[LAK] Zr2NbO6 (#164): calculated bandgap = 0.00 eV
[MS2] Ru5Nb2Ta3 (#10), +6.75% shear, axes [001] and [010]: electronic DOS in a window of about ±0.2 eV centered on the Fermi energy = 0.593 states/eV per atom
[rev-vdW-DF2] MoWAl2 (#12), -2% biaxial strain parallel to (001): electronic DOS in a window of about ±0.2 eV centered on the Fermi energy = 0.537 states/eV per atom, mean Fermi speed = 6.666 10⁵ m/s
[rev-vdW-DF2] Mo2SeTe3 (P-6m2), +0.5% biaxial strain in the (0001) plane: lattice constant a = 3.493 Å, cell parameter along the c axis = 27.54 Å, ρ_calc = 7.462 g/cc, average nearest-neighbor distance ⟨dNN⟩ = 2.675 Å, shortest Mo nearest-neighbour distance = 2.575 Å, longest Mo–neighbour distance in the first coordination sphere = 2.732 Å
[r2SCAN] Ga2In4As3Sb3 (#38), at a pressure of 3 GPa: electronic DOS in a window of about ±0.4 eV centered on the Fermi energy = 0.271 states/eV per atom
[PBEsol] Ge3HfO8 (#10): volume per atom = 10.2 A^3/atom
[LDA] FePt (#221) (remark: not the ground state; without LO-TO splitting): highest phonon wavenumber at q = 0 (without LO–TO splitting) = 170 1/cm
[PBE] Hg3STe2 (#119): volume per atom = 33.4 A^3/atom
[r2SCAN] Ti2SrPbO6 (#123), at a pressure of 5 GPa: hole effective mass (harmonic mean over directions) = 0.498 m₀
[HSE06] 3C-SiC (F-43m): calculated bandgap = 2.38 eV [measured: band gap 2.36 eV (3C, approximate)]
[PBE+D3] InBP2 (#160), (0001)-plane biaxial strain: +2%, cell clamped out of plane (remark: doubtful: the gap is so narrow that the bands may be crossed or inverted): calculated bandgap = 0.11 eV
[SevenNet-l3i5 (machine-learned potential)] Li2PCl5 (#87): ΔHf = -1.03 eV atom⁻¹
[PBEsol] Ga4TeSeS2, two-dimensional crystal (remark: doubtful): conduction band minimum below the vacuum level = 3.78 eV
[SevenNet-0 (machine-learned potential)] Al3Sc3In2N8 (#8): ΔHf = -1.09 eV atom⁻¹
[vdW-DF] TiSi3C4 (#25) (remark: doubtful: it includes the strain energy of another functional's geometry): ΔHf = 0.43 eV atom⁻¹
[PBEsol] half-Heusler MnIrSb, uniaxial strain ∥ [001]: +1.2%: ρ_calc = 11.14 g/cc, average nearest-neighbor distance ⟨dNN⟩ = 2.614 Å, shortest Sb nearest-neighbour distance = 2.614 Å, longest Sb–neighbour distance in the first coordination sphere = 2.614 Å, average transverse strain = -0.459 %
[MS2] GeSc2SeTe3, two-dimensional crystal, in-plane εxx = εyy = +1% (remark: doubtful): ionisation energy = 4.80 eV
[PET-OMat-S (machine-learned potential)] MgCe (#221), uniaxial strain ∥ [001]: +0.8% (remark: without LO-TO splitting): highest phonon wavenumber at q = 0 (without LO–TO splitting) = 217 1/cm
[PBE] PbSrGe2O6 (P4/mmm): isotropic shear modulus μ (Hill approximation) = 108.5 GPa, modulus of elasticity (Hill average) = 264.6 GPa, C11 = 261.6 GPa, C12 = 104.3 GPa, C13 = 105.2 GPa, C33 = 262.8 GPa
[GFN1-xTB (tight binding)] In5NP4 (R3m): K0 = 66 GPa
[MEAM (force field)] Fe3Mn (#221), +0.5% biaxial strain parallel to (001) (remark: without LO-TO splitting): highest phonon wavenumber at q = 0 (without LO–TO splitting) = 218 1/cm
[PBEsol+D3(BJ)] Ga2Al4AsPSb4 (P3m1), -0.8% biaxial strain in the (0001) plane (remark: doubtful: it includes the strain energy of another functional's geometry): strain energy = 0.456 meV per atom
[PBEsol] WC-type TaC (P-6m2): volume per atom = 11.3 A^3/atom [measured: TaC (Fm-3m): volume 11.04 Å³/atom (diffraction)]
[LDA] antiferrodistortive TiSrO3, -1% biaxial strain parallel to (001): frequency of the lowest Γ-point optical mode (negative values denote imaginary frequencies) = 57.37 1/cm
[PBE] CuAsTe2 (#160), at a pressure of 4 GPa: electronic DOS in a window of about ±0.2 eV centered on the Fermi energy = 0.545 states/eV per atom, mean Fermi speed = 6.995 10⁵ m/s
[PBE] BaF2 (#62), cell parameters taken from PbF2: calculated bandgap = 7.24 eV [measured: unstrained BaF2 (Fm-3m): band gap 10.5 eV]
[rev-vdW-DF2] BiInCu (#107): ΔHf = 0.16 eV atom⁻¹
[PET-OMat-S (machine-learned potential)] CoPdNi6 (P4/mmm): K0 = 195 GPa
[r2SCAN] ScAlN2 (Cm), -1% biaxial strain in the (010) plane: volume per atom = 12.1 A^3/atom
[PET-OMAD-S+D3(BJ) (machine-learned potential)] Hg2Cd5SeTe6 (#44): ΔHf = -0.23 eV atom⁻¹
[r2SCAN+D3(BJ)] NbW3S4Te4 (#156) (remark: doubtful): electronic DOS in a window of about ±0.4 eV centered on the Fermi energy = 0.233 states/eV per atom
[PBEsol] TiRuO4 (Pmn21): volume per atom = 10.4 A^3/atom